DFT results

Formula	Symmetry	Functional	E$_{form}$ [eV/atom]	lab value
PbNi$_2$F$_6$	P-31m	r²SCAN+U	-2.4	-
Dy$_2$Rh$_6$B	Fm-3m	r2SCAN	-0.8	-
Ba$_2$SiS$_4$	Pnma	r²SCAN+rVV10	-1.9	-
ScSeS	C2/m	r²SCAN+rVV10	-1.7	-
TiPd$_{15}$B$_8$	Cm	r2SCAN	-0.3	-
ZrGa$_3$	Pm-3m	r²SCAN+rVV10	-0.5	-
Ac$_2$TlIn	Fm-3m	r2SCAN	-0.5	-
LiTlMgSe$_3$	Cm	r²SCAN+rVV10	-0.9	-
Y$_2$GaSbO$_7$	Imma	r2SCAN	-2.8	-
SrPd$_2$Zn$_9$	I4$_1$/amd	r2SCAN	-0.4	-
BiInO$_4$	P2$_1$/c	HSE06+D3	-1.2	-
Cd$_3$Zn$_8$BeTe$_{12}$	P1	HSEsol	-0.6	-
Sr$_6$Ru$_3$O$_{14}$	P3	r²SCAN+rVV10	-2.2	-
ordered Mg$_{0.125}$Zn$_{0.875}$SnAs$_2$	I-4	HSEsol	-0.3	-
InAl$_2$N$_3$	P6$_3$mc	r²SCAN+rVV10	-1.1	-
Sr3Ag2In3	Cmcm	r2SCAN	-0.4	-
Mg$_{15}$MoSi$_{16}$O$_{48}$	Cm	r2SCAN	-2.7	-
Cs$_3$InF$_6$	Fm-3m	r²SCAN+rVV10	-3.0	-
Hf$_4$Co$_4$Ge$_7$	I4/mmm	r2SCAN	-0.5	-
Sc3GeTe2	Fddd	r2SCAN	-1.3	-
YCd$_3$	Cmcm	r²SCAN+rVV10	-0.3	-
Lu12FeTa3O28	C2	r2SCAN	-3.5	-
ZrTaN$_3$	Ibca	r2SCAN	-1.5	-
AgPS	I-4	r²SCAN+rVV10	-0.1	-
Cu$_7$Zn$_4$Sn	P-1	r2SCAN	0.0	-
Ta$_2$Al	I4/mcm	r2SCAN	-0.2	Ta2Al (P42/mnm): formation enthalpy -34.2 kJ/mol (298 K, Knudsen effusion mass spectrometry)
K$_2$C$_2$O$_4$	Pbam	r2SCAN	-1.7	formation enthalpy -1347 kJ/mol (powder, 298.15 K, solution calorimetry)
BaCa$_2$In$_6$O$_{12}$	P-6	r2SCAN	-2.2	-
monoclinic GaAlO$_3$	C2/m	r²SCAN+rVV10	-2.7	-
KLaSiO$_4$	Pnma	r2SCAN	-3.2	-
HoRhSb	Pnma	r2SCAN	-1.1	-
Na$_6$LiBa$_2$	C2/m	r²SCAN+rVV10	0.0	-